Computed values

When GdNiIn2 (space group Cmcm, No. 63) is calculated with DFT-PBEsol, the mean atomic volume is 20 Å^3/atom.

We ran PET-OMat-S (machine-learned potential) on Ni9ZnSi2 (space group P4/mmm, No. 123) and found that its mean atomic volume is 11 Å^3/atom.

When CsRbAgP (space group P21/m) is calculated with DFT-PBEsol, the mean atomic volume is 32 Å^3/atom.

When VNi7 (space group P-6m2, No. 187) is calculated with SevenNet-l3i5 (machine-learned potential), the mean atomic volume is 11 Å^3/atom.

When ZrS3 (space group P21/m, No. 11) (-1.5% uniaxial strain along [001]) is calculated with HSE06+D3, the mean atomic volume is 21 Å^3/atom.

We ran DFT (r2SCAN) on FeAlO4 (space group I41md) and found that its mean atomic volume is 9 Å^3/atom.

We ran DFT-PBEsol on CdSnSTe (space group P2/m, No. 10) and found that its mean atomic volume is 25 Å^3/atom.

We ran DFT (r2SCAN) on BaOsF6 (space group R-3m, No. 166) (at 5 GPa) and found that its mean atomic volume is 14 Å^3/atom.

We ran hybrid DFT (HSE06) on Li2HgSiSe4 (space group Aem2, No. 39) and found that its mean atomic volume is 24 Å^3/atom.

We ran rev-vdW-DF2 on CuSn3Zn2O6 (space group Cmm2, No. 35) and found that its mean atomic volume is 18 Å^3/atom.

When VSe (space group P63/mmc, No. 194) (+2% biaxial strain in the (0001) plane) is calculated with DFT-PBEsol (remark: not the ground state), the mean atomic volume is 17 Å^3/atom. In experiments on unstrained VSe (P63/mmc), the volume is 16.59 Å³/atom (diffraction).

We ran DFT (r2SCAN) on SnSi2O6 (space group C222) and found that its mean atomic volume is 16 Å^3/atom.

We ran DFT (r2SCAN) on Ti5Ta (space group P-62m) and found that its mean atomic volume is 17 Å^3/atom.

We ran PET-MAD-S 1.6 (machine-learned potential) on MgCd2SnO4 (space group Imm2, No. 44) (at 15 GPa) and found that its mean atomic volume is 12 Å^3/atom.

When Cd3Zn3S2Se4 (space group Cm, No. 8) is calculated with DFT-PBEsol, the mean atomic volume is 24 Å^3/atom.

When Hg4AgAl3 (space group P4/mmm, No. 123) is calculated with optB86b-vdW, the mean atomic volume is 20 Å^3/atom.